Calculated properties

La2PdPtGe2N2 (P-4m2) by r2SCAN => mean atomic volume 17.6 Å³ per atom
As1 C2 Se1 Zr4 (P-6m2) by PBEsol => mean atomic volume 16.0 Å³ per atom
Ba2 Eu1 O6 Re1 (Fm-3m) by SevenNet-0 (machine-learned potential) (remark: not the ground state) => mean atomic volume 15.9 Å³ per atom
Ge1 Si2 Sr3 Zn3 (R32) by r2SCAN => mean atomic volume 24.2 Å³ per atom
La4 Ni1 Pd1 (P4/mcc) by MACE-MPA-0 (machine-learned potential) => mean atomic volume 28.1 Å³ per atom
B2 C1 W2 (Imm2) by PBEsol => mean atomic volume 9.4 Å³ per atom
fluorite NpO2 by MACE-MPA-0 (machine-learned potential) => mean atomic volume 13.0 Å³ per atom; vs expt.: volume = 13.37 Å³/atom (diffraction)
As1 Ga5 Sb2 Se3 (Pmm2) by r2SCAN => mean atomic volume 26.9 Å³ per atom
Ti2Mo5 (R-3m) by EAM (force field) => mean atomic volume 16.1 Å³ per atom
Pb6 S5 (C2/m) by PET-MAD-S 1.6 (machine-learned potential) => mean atomic volume 27.4 Å³ per atom
Mg5 Ta2 Zr2 (Immm) by PET-OMAD-S (machine-learned potential) => mean atomic volume 20.9 Å³ per atom
Hg1 La1 Pd1 (P-62m) by r²SCAN+D3(BJ)-ATM => mean atomic volume 23.5 Å³ per atom
Ag4 O8 Si1 Sn1 Zn2 (P1) by HSE06 => mean atomic volume 14.2 Å³ per atom
Cu3Nb2O8 (P-1) by PBEsol (remark: not the ground state) => mean atomic volume 11.4 Å³ per atom
Ag2Si4BiAs5 (P1) by r2SCAN => mean atomic volume 23.7 Å³ per atom
Al2 Ca3 Ge4 (C2/m) by PBEsol => mean atomic volume 21.7 Å³ per atom
Sr2NH (P-3m1) by PBEsol => mean atomic volume 19.0 Å³ per atom
Hg1 O3 Zn2 (C2/m) by MACE-MPA-0 (machine-learned potential) => mean atomic volume 12.7 Å³ per atom
cubic perovskite KTaO3 by r²SCAN50 => mean atomic volume 12.3 Å³ per atom; vs expt.: volume = 12.69 Å³/atom (298 K, diffraction)
Na2CdSiS4 (I-42m) by PET-OMAD-S (machine-learned potential) => mean atomic volume 20.2 Å³ per atom
TaMoRu2Ni2Si6 (Cm) by r2SCAN => mean atomic volume 14.9 Å³ per atom
Ge2 La1 Li1 (Pnma) by r2SCAN => mean atomic volume 21.6 Å³ per atom; vs expt.: volume = 21.35 Å³/atom (200 K, diffraction)
Al2 Ni9 Si1 (P4/mmm) by r2SCAN => mean atomic volume 10.8 Å³ per atom
MgZn2Al3Sb3Te3 (Cm) by HSE06 => mean atomic volume 29.9 Å³ per atom